Computed values

1. TiTa2W5 (space group I4/mmm): HSE06 theoretical VBM–CBM gap 0.00 eV
2. monoclinic SnCl2 (space group C2/m), +1.2% biaxial strain parallel to (100): TASK theoretical VBM–CBM gap 3.14 eV; vs measured: unstrained SnCl2 (Pnma): band gap = 3.9 eV (300 K, diffuse reflectance)
3. trigonal SnCoCuAu (space group P3m1), at a pressure of 10 GPa: HSEsol theoretical VBM–CBM gap 0.00 eV
4. tetragonal Rh4Zr4Zn3Mg (space group I4mm): r²SCAN+rVV10 theoretical VBM–CBM gap 0.00 eV
5. tetragonal TaFeO4 (space group I-4m2): PBEsol+U theoretical VBM–CBM gap 2.17 eV
6. trigonal CdSr2O3 (space group P-3m1): DD-RSH-CAM theoretical VBM–CBM gap 4.58 eV
7. KNaMgSiS4 (space group I222): TASK theoretical VBM–CBM gap 5.21 eV
8. trigonal Zn2LaBaSi2 (space group P-3m1), -1% biaxial strain parallel to (0001): sX-LDA theoretical VBM–CBM gap 0.00 eV
9. tetragonal Sc2Sr3O6 (space group I4/mmm): GW (G0W0@r²SCAN) theoretical VBM–CBM gap 4.08 eV
10. tetragonal Al2ScSi (space group I4/mmm): HISS+SOC theoretical VBM–CBM gap 0.00 eV
11. LiBaP (space group P63/mmc): HSE06 theoretical VBM–CBM gap 1.70 eV
12. rhombohedral Pb2Cd3MgO8 (space group R-3m), at the lattice parameters of MgCd3Sn2O8: HSE06 theoretical VBM–CBM gap 1.01 eV
13. SrPtCuZn (space group R3m), +2.4% uniaxial strain along [1-100]: SG4 theoretical VBM–CBM gap 0.00 eV
14. monoclinic Zn5S3Te2 (space group C2), -3% [010] uniaxial strain: r2SCAN theoretical VBM–CBM gap 2.10 eV
15. rhombohedral TlLaS2 (space group R-3m): HSE03 theoretical VBM–CBM gap 2.51 eV
16. orthorhombic AlGa2ScN4 (space group Amm2), -0.75% [100] uniaxial strain: mBEEF theoretical VBM–CBM gap 2.88 eV
17. Sr2SbH (space group P4/nmm): HSE06 theoretical VBM–CBM gap 1.45 eV
18. chalcopyrite SnZnP2, +2% biaxial strain parallel to (001), zero out-of-plane strain: LDA theoretical VBM–CBM gap 0.45 eV; vs measured: unstrained SnZnP2 (chalcopyrite, I-42d): band gap = 1.45 eV
19. CdZn3O4 (space group P-4m2): r²SCAN0 theoretical VBM–CBM gap 2.77 eV; vs measured: CdZn3O4 (alloy, P63mc): band gap = 2.46 eV (film, near-band-edge luminescence)
20. tetragonal SnCl4 (space group I-42m): GLLB-SC theoretical VBM–CBM gap 6.44 eV
21. tetragonal Ga2GeSe (space group I-42d), at a pressure of 6 GPa: revM06 theoretical VBM–CBM gap 3.16 eV
22. trigonal Ir2BaO6 (space group P-31m): mBEEF theoretical VBM–CBM gap 0.00 eV
23. orthorhombic CdCa3O4 (space group Pmmm), -1.5% biaxial strain parallel to (001), zero out-of-plane strain: HSE06 theoretical VBM–CBM gap 3.81 eV
24. trigonal Ga2Ir2YMg (space group P-3m1), +2% biaxial strain parallel to (0001), zero out-of-plane strain: BLYP theoretical VBM–CBM gap 0.00 eV